Compound  Space group  Case  expt.  Theory  Remark  Result
monoclinic Ca₅B₃O₉F  #8  +1.5% [010] uniaxial strain  unstrained Ca5B3O9F (Cm): volume 12.59 Å³/atom (diffraction)  GGA-PBEsol  -  volume 12.5 Å³/atom
tetragonal BeAgVO₄  #82  -  -  PBEsol+DMFT  -  largest lasting moment of a d shell in the paramagnet 0.036 μB; largest instantaneous moment of a d shell 1.472 μB
ZrTi5Te4  Cmmm  -  -  optB88-vdW  doubtful: it includes the strain energy of another functional's geometry  energy of mixing from Zr3Te2 and Ti3Te2 in the I4/mmm structure 16.52 meV/atom
ScCo2Pb  Fm-3m  -  -  PET-OMat-S (machine-learned potential)  -  longitudinal speed of sound in a polycrystal 4.779 km/s; transverse speed of sound in a polycrystal 2.651 km/s; elastic Debye temperature 350.9 K
tetragonal CrSn₂  #139  -  -  PBEsol+DMFT  -  calculated band gap 0.00 eV
orthorhombic Hf₂NbRh₆Zn₃  #71  -2.25% [010] uniaxial strain  -  r²SCAN  -  longest distance from Rh to its first shell of neighbours 3.182 Å; mean transverse strain 0.931 %
tetragonal InGe₂Sb  #122  -  -  GGA-PBEsol  -  elastic Debye temperature 234.8 K
orthorhombic MgCdTe₂  #31  -  -  SevenNet-l3i5 (machine-learned potential)  -  volume 35.5 Å³/atom
rhombohedral HgCd₄SSe₄  #160  fixed HgZn₄SSe₄ cell  -  PET-OMAD-S (machine-learned potential)  without LO-TO splitting  highest zone-center phonon frequency 349 cm-1
ScHf2N2  Immm  -  -  MACE-MPA-0 (machine-learned potential)  -  shear modulus (Hill average) 99.09 GPa; Young's modulus (Hill average) 248.6 GPa; Poisson's ratio (Hill average) 0.254; longitudinal speed of sound in a polycrystal 5.417 km/s; transverse speed of sound in a polycrystal 3.109 km/s; elastic Debye temperature 427.3 K
tetragonal Cd₂GeSe₄  #121  biaxial ε_∥ = +0.8%, (001) plane  -  GGA-PBEsol  -  volume 27.7 Å³/atom
In3AsS3  Cm  +4.5% uniaxial strain along [001]  -  HSE  -  longest distance from In to its first shell of neighbours 2.645 Å; mean transverse strain -0.805 %
orthorhombic Hf₃NbNi₂  #42  -  -  r²SCAN  -  density 12.09 g/cm³; mean distance to the nearest neighbour 2.649 Å; lattice constant a 5.091 Å; lattice constant b 9.247 Å; mean distance from the Hf site to its 15 nearest neighbours 3.082 Å
tetragonal BaNbNO₂  #99  -  BaNbNO2 (alloy, Pm-3m): band gap 1.79 eV (diffuse reflectance)  GGA-PBEsol  -  calculated band gap 0.95 eV
monoclinic Zn₂SnSe₃S  #8  -  -  HSE  -  calculated band gap 2.19 eV
tetragonal KO  #136  -  -  mTASK  -  median energy of the optical transitions 15.98 eV